First-principles data

With PBE, we obtain for indium aluminum nitride (In2Al3N5) in R-3m a lattice constant a of 3.057 Å and a lattice constant c of 37.99 Å. Calculations on the Co-Cu-Ag compound Co4CuAg3 in P-6m2 with PET-OMat-S (machine-learned potential) yield an elastic constant C44 of 35.67 GPa, a largest normal-mode wavenumber at the simulation cell's Brillouin-zone center of 270.4 1/cm and an energy relative to the composition-weighted average of CoAg and CoCu in their P-6m2 forms of 24.40 meV/atom. With PBE, we obtain for the (11-20) surface of ZrSiC2 in R3m (6.6 Å thick) an ionization energy of 3.26 eV. With HSE06@PBE, we obtain for a 2D form of Ga2TeSe in P-3m1 (N = 2 layers) a computed minimum direct band gap of 1.747 eV. Experiment gives GaTe0.5Se0.5 (alloy, monoclinic, C2/m) a band gap of 1.8 eV (nanostructure, photoluminescence). With PBE+D3(BJ), we obtain for Cl_{Mo}⁰ (site 2 of 6) in Li2Mo6P3Cl3 in Pm (28 atoms per supercell) an average outward breathing displacement of the defect's nearest neighbours of 0.054 Å and a maximum displacement of a host atom from its unrelaxed position of 0.508 Å. With PBE, we obtain for Mg substituting for Na in NaMnO2 in P2/c (1 in 8) a ΔE_sub of -0.20 eV. With PBEsol, we obtain for the (0001) surface of WMo3 in R-3m (5.4 Å film) an electron work function of 4.16 eV. Calculations on W3MoSi8 in Immm with PBE yield a DOS within ~0.4 eV of EF of 0.132 states/eV per atom. Calculations on Al_{P}⁰ (site 1 of 2) in Al5P3As2 in I-4m2 (50 atoms per supercell) with r2SCAN yield a M_tot per cell of 2 Bohr magnetons and a largest local magnetic moment (spin contribution) of 0.251 Bohr magnetons. Calculations on Ga2Al2SbAs3 in Fmm2 with PET-OMAD-S (machine-learned potential) yield a Voigt–Reuss–Hill shear modulus of 35.20 GPa, a VRH-averaged elastic modulus E of 88.50 GPa, a largest normal-mode wavenumber at the simulation cell's Brillouin-zone center of 350.0 1/cm and an energy relative to the composition-weighted average of GaAlSb2 and GaAlAs2 in their P-4m2 forms of 13.87 meV/atom. Calculations on ZnGeAsP in I2_12_12_1 with LDA (VWN) yield a computed E_gap of 0.37 eV. With PET-OMat-S+D3(BJ) (machine-learned potential), we obtain for the (010) surface of hafnium palladium silicide (HfPdSi) in Pnma (7.7 Å thick) a γ_surf of 2.75 J m-2. Calculations on Li substituting for Zn (site 1 of 5) in MgZn5O6 in Cm (1 in 15) with PBE (remark: doubtful: it includes the strain energy of another functional's geometry) yield a ΔE_sub of 0.79 eV. With LDA, we obtain for As_{Ge} (site 1 of 5) in Si6CGe5 in P3m1 (1 of 15 replaced) (remark: doubtful: it includes the strain energy of another functional's geometry) a ΔE_sub of 0.30 eV. Calculations on a sheet of HfSn3S8 with HSE06 yield an ionization energy of 7.26 eV. Calculations on the (11-20) surface of cadmium tin arsenide in R-3m (6.0 Å thick) with PBEsol yield an electron work function of 4.51 eV. Calculations on the (100) surface of PtNiGeSi in Pmn2_1 (3.5 Å thick) with PBE yield a γ_surf of 1.05 J m-2. With PBEsol, we obtain for a (10-10) slab of niobium subcarbide (about 8 Å thick, with tungsten in place of the outermost niobium) a DOS within ~0.2 eV of EF of 0.749 states/eV per atom. Calculations on the (001) surface of W3Ge2Si4 in C2/m (18.0 Å thick) with rSCAN yield an electron work function of 4.13 eV. Calculations on the Ba-Ca compound BaCa in Pm-3m with WC yield a DOS within ~0.2 eV of EF of 1.490 states/eV per atom and a mean Fermi velocity ⟨vF⟩ of 2.840 10⁵ m/s. With PBEsol, we obtain for the (100) surface of Pd-Au-Ag compound Pd2Au3Ag in C2/m (4.6 Å thick) a DOS within ~0.2 eV of EF of 0.636 states/eV per atom. Calculations on the (100) surface of β-tin (14.8 Å thick) with r2SCAN (remark: doubtful: it includes the strain energy of another functional's geometry) yield a γ_surf of 0.52 J m-2. In experiments on Sn (I41/amd), the mean surface energy is 0.685 J/m² (in Sn vapour, wire stretching). Calculations on the (100) surface of Cd4ZnS3Se2 in Imm2 (6.2 Å film) with PBEsol yield an average nearest-neighbor distance ⟨dNN⟩ of 2.431 Å, a film thickness (nucleus to nucleus) of 4.702 Å and a shortest nearest-neighbor distance of 2.252 Å. Calculations on TiCrCN in R3m with PBEsol (remark: not the ground state) yield a DOS within ~0.2 eV of EF of 0.757 states/eV per atom, a mean Fermi velocity ⟨vF⟩ of 2.320 10⁵ m/s, a spin polarisation of the electronic states near the Fermi level of 42.36 % and a largest local magnetic moment (spin contribution) of 1.355 Bohr magnetons.